formula, space group, system, functional, result, experiment
SiI4, #121, -, diffusion Monte Carlo on cohesion (with LDA's fixed nodes), cohesive energy E_coh from diffusion quantum Monte Carlo 2.46 eV per atom, SiI4 (Pa-3): cohesive energy = 2.18 eV per atom (heats of formation)
orthorhombic LaFeO3, Pnma, -, DFT (r2SCAN), total magnetic moment per atom 0.00 μB per atom, "saturation moment per atom = 0.0088 μB (orthorhombic perovskite, single crystal, in a saturating field, weak ferromagnetic moment of canted antiferromagnet, bulk)"
SrLa, #221, -, DFT (r2SCAN), total magnetic moment per atom 0.00 μB per atom, -
Cs2Se2O7, #4, -, DFT (r2SCAN), bulk modulus B0 18 GPa, -
Nb3MnP4, #38, -, r2SCAN+rVV10, total magnetic moment per atom 0.00 μB per atom, -
Mn2Sn2O5, #194, -, r2SCAN+U+rVV10, largest site-resolved magnetic moment 4.06 μB; Js 0.00 T; abs((N_↑ − N_↓)/(N_↑ + N_↓)) at EF 0.00 %; energy change from FM to the most stable non-FM ordering -44 meV per magnetic atom, -
Ti2MnIr, #123, -, DFT (r2SCAN), V/N 13.8 Å3/atom, -
CoGaGe2, #166, -, DFT (r2SCAN), formation enthalpy 0.02 eV per atom, -
KMgSb, #129, -, HSEsol, computed minimum direct band gap 1.89 eV; computed band-gap energy (incl. SOC) 1.66 eV; mass density 3.29 g/cm3; energy relative to the most stable decomposition products -122 meV/atom, -
Ca2Ga(CN2)2N, #160, -, DFT (r2SCAN), formation enthalpy -0.73 eV per atom, -
VMn2Pd3, #38, -, DFT (r2SCAN), modulus of elasticity in shear 69 GPa; elastic modulus 177 GPa, -
SbO2, #1, spin-unpolarized, DFT (r2SCAN), computed minimum direct band gap 3.09 eV, "SbO2 (Pna21): band gap = 3.26 eV (powder, UV-vis absorption at room temperature)"
Ni2MoO6, #2, -, r2SCAN+U, formation enthalpy -1.39 eV per atom, -
Lu2ZnO4, #62, -, "PET-MAD, harmonic, on a structure that the potential relaxed and DFT didn't", "frequency of the softest zone-centre optic mode with a machine-learning interatomic potential (negative when imaginary) 48 cm⁻¹; highest Γ-point phonon frequency without LO-TO splitting (machine-learning potential) 659 cm⁻¹; lowest vibrational wavenumber among modes that double the unit cell (machine-learned force field, negative when imaginary) 40 cm⁻¹; wavenumber of the largest imaginary mode from a machine-learned force field (written as negative, 0 if absent) 0 cm⁻¹; upper limit of the phonon spectrum predicted by an ML potential 685 cm⁻¹; mean phonon frequency ⟨ω⟩ (MLIP) 301 cm⁻¹", -
Mn2MoO4, #227, -, r2SCAN+U, largest site-resolved magnetic moment 4.21 μB; Js 1.10 T; energy change from FM to the most stable non-FM ordering -69 meV per magnetic atom, -
CuCoAuSe3, #29, -, r2SCAN+rVV10, formation enthalpy -0.18 eV per atom, -
BaCdPF, #129, -, DFT (r2SCAN), formation enthalpy -2.05 eV per atom, -
Fr2RbScF6, Fm-3m, (110) surface, DFT (r2SCAN), ionization potential (IP) 7.45 eV, -
K5HfO3N, #14, -, DFT (r2SCAN), total magnetic moment per atom 0.00 μB per atom, -
VSi17N24, #6, -, DFT (r2SCAN), formation enthalpy -1.25 eV per atom, -
Cr2Ge, #140, -, DFT (r2SCAN), formation enthalpy 0.00 eV per atom, -
Mn2C (011), #58, -, DFT (r2SCAN), surface energy σ 1.86 J/m^2, -
CuMn(CO3)2, #14, -, spin-polarised G₀W₀@HSE06 (with r2SCAN+U's spin-orbit coupling added), "conduction-band-edge exchange splitting ΔEex (G₀W₀/HSE06 + SOC) 0.00 eV; QP band gap Eg (G0W0/HSE06, with SOC) 4.64 eV; separation between the CBM and the lowest empty d state in spin-orbit-corrected one-shot GW starting from HSE06 0.00 eV", -
TiNb4Se8, P63/mmc, "double counting: fixed, bands: r2scan, kelvin: 600", "r2SCAN+DMFT at 600 K with a fixed double counting, paramagnetic", DMFT bandgap Eg in the PM phase 0.0 eV; ratio of the DMFT effective mass to the band mass 1.42; electronic specific heat coefficient γ per formula unit from dynamical mean-field theory 10.1 mJ/(mol K²); largest long-lived local moment of the paramagnet along a single axis from dynamical mean-field theory 0.46 μB; largest instantaneous local magnetic moment along one axis from DMFT 1.67 μB, -
TiReO4, #109, -, r2SCAN+U, V/N 10.9 Å3/atom, -
ReMnGe2, #14, -, DFT (r2SCAN), computed VBM–CBM gap 0.00 eV, -
K3SrF5, #11, -, DFT (r2SCAN), V/N 18.6 Å3/atom, -
HfTi8PbSi2C6, #164, -, DFT (r2SCAN), bulk modulus B0 175 GPa, -
AcFeNiGe2, I-4m2, -, DFT (r2SCAN), modulus of elasticity in shear 46 GPa; elastic modulus 118 GPa, -
SiPN3, #9, -, diffusion Monte Carlo on cohesion (with LDA's fixed nodes), cohesive energy E_coh from diffusion quantum Monte Carlo 5.32 eV per atom, -
Ba2WPN5, P21/m, -, DFT (r2SCAN), mass density 5.47 g/cm3; energy relative to the most stable decomposition products 8 meV/atom; cohesive energy (E_coh) 5.38 eV per atom, -
FeMoF6, #91, -, r2SCAN+U, V/N 19.1 Å3/atom, -